Simulation summary

| Crystal | Symmetry | System | Theory | Result | expt. |
|---|---|---|---|---|---|
| 2H-tungsten(IV) selenide | - | - | G0W0 with spin-orbit coupling | computed band gap 1.45 eV | band gap = 1.2 eV (2H) |
| Na2Ge3P3 | C2/m | - | r2SCANh | energy of formation -0.29 eV/atom | - |
| intermetallic CdIn | I41md | - | r2SCAN | width of the hyperbolic range of photon energy 0.00 eV; chroma C* 1; lightness L* 94; redness a* -1; yellowness b* 0.0; least plasma energy over polarisations 7.09 eV | - |
| lithium vanadium sulfide (Li3VS4) | P-43m | - | r2SCAN+rVV10 | density 1.64 g/cm³; cohesive energy 3.99 eV/atom | - |
| HfScBiSrO6 | Pc | temperature: 300 | HSE06 | lattice thermal conductivity in HSE06 at 300 K in the best direction 2.06 W/(m K); mean lattice thermal conductivity with one isotope of each element at 300 K by the Boltzmann equation in HSE06 1.81 W/(m K); share of the heat-carrying phonons' scattering that is by four-phonon collisions at 300 K by the Boltzmann equation in HSE06 14.1 %; free path beyond which half of the heat is carried at 300 K by the Boltzmann equation in HSE06 39.0 nm; lattice thermal conductivity along a at 300 K by the Boltzmann equation in HSE06 1.99 W/(m K); lattice thermal conductivity along b at 300 K by the Boltzmann equation in HSE06 1.62 W/(m K) | - |
| strontium chromium vanadium oxide (Sr4CrV3O12) | Cmmm | - | PBEsol+U, on the structure from r2SCAN+U, of the electrons alone, at long wavelengths | refractive index 3.167; birefringence 0.708 | - |
| ScSiTe3 | R-3 | temperature: 900, bands: hse06, carriers: electrons, doping: 19 | AMSET without the carriers' screening of phonons (r2SCAN's bands fitted to HSE06's, with spin-orbit coupling) | Seebeck coefficient with 10¹⁹ electrons per cm³ at 900 K by AMSET -502 μV/K; peak power factor with electrons at 900 K by AMSET 26.8 μW/(cm K²); peak power factor with electrons at 900 K by AMSET along the best axis 40.2 μW/(cm K²); ratio of the best axis's peak power factor with electrons at 900 K by AMSET to the worst axis's at that doping 1000; peak figure of merit with electrons at 900 K for an assumed lattice 1.30 | - |
| intermetallic Mn4Fe | P213 | - | r2SCAN | volume 13.5 Å³/atom | - |
| Be2SiO4 | R-3 | temperature: 300, grain: 1000 | Boltzmann equation in r2SCAN | mean lattice thermal conductivity at 300 K by the Boltzmann equation in r2SCAN 60.85 W/(m K); lattice thermal conductivity in its worst direction at 300 K by the Boltzmann equation in r2SCAN 50.90 W/(m K); ratio of the best direction's lattice thermal conductivity to the worst's at 300 K by the Boltzmann equation in r2SCAN 1.59; mean width of the phonons, as a share of their frequency, at 300 K by the Boltzmann equation in r2SCAN 0.31 %; share of the lattice thermal conductivity that is tunnelling between modes at 300 K by the Boltzmann equation in r2SCAN 1.44 %; mean lattice thermal conductivity in grains of 1000 nm at 300 K by the Boltzmann equation in r2SCAN 47.79 W/(m K) | - |
| iron aluminum boride (Fe5AlB2) | I4/mcm | - | r2SCAN | shear modulus 110 GPa; Young's modulus 272 GPa | - |
| (12-38)-oriented intermetallic TiTaRe2 surface | R-3m | - | r2SCAN | work function 4.10 eV | - |
| (012)-oriented AlZnON surface | I212121 | - | r2SCAN | surface energy 1.87 J/m2 | - |
| ordered W0.5Mo0.5O3 | Pc | temperature: 300 | r2SCAN | lattice thermal conductivity in its best direction at 300 K by the Boltzmann equation in r2SCAN 8.62 W/(m K); mean lattice thermal conductivity with one isotope of each element at 300 K by the Boltzmann equation in r2SCAN 6.24 W/(m K); share of the heat-carrying phonons' scattering that is by four-phonon collisions at 300 K by the Boltzmann equation in r2SCAN 6.2 %; free path beyond which half of the heat is carried at 300 K by the Boltzmann equation in r2SCAN 16.3 nm; lattice thermal conductivity along a at 300 K by the Boltzmann equation in r2SCAN 8.62 W/(m K); lattice thermal conductivity along b at 300 K by the Boltzmann equation in r2SCAN 5.18 W/(m K) | - |
| 2H-TaLiSe2 | - | - | r2SCAN+rVV10 | energy of formation -1.16 eV/atom | - |
| Mg2AsH | I-42d | - | r2SCAN | density 2.69 g/cm³; energy above competing phases 321 meV/atom; cohesive energy 2.43 eV/atom | - |
| titanium(II) oxide | P-62m | - | PBEsol | density 5.27 g/cm³; energy above competing phases -73 meV/atom; states at Fermi level 0.11 per eV per atom | TiO (NaCl type, Fm-3m): density = 4.93 g/cm³ (vacancies on both sublattices) |